DFT results

At the r2SCAN+rVV10 level, Tl3Ac2NpS6 (space group C2/m) shows an energy above hull of 47 meV/atom, a cohesive energy of 4.81 eV/atom, a density of 7.00 g/cm³ and a formation energy with spin-orbit coupling of -1.582 eV/atom.
At the DFT (r2SCAN) level, NiPd4Ag2 (space group No. 65) shows a mean Bader basin volume (Ni) of 10.5 Å³, a mean Bader basin volume (Pd) of 15.5 Å³ and a mean Bader basin volume (Ag) of 17.1 Å³.
At the DFT (r2SCAN) level, Er4Si2O7S3 (space group No. 141) shows a volume of 14 Å³ per atom. Measurements on it find a volume of 14.22 Å³/atom (diffraction).
At the r2SCAN+rVV10 level, C7H4BrN3O2 (space group No. 14) shows a mean Bader basin volume (C) of 9.3 Å³, a mean Bader basin volume (H) of 4.4 Å³, a mean Bader basin volume (O) of 16.3 Å³, a mean Bader basin volume (N) of 15.0 Å³ and a mean Bader basin volume (Br) of 34.2 Å³.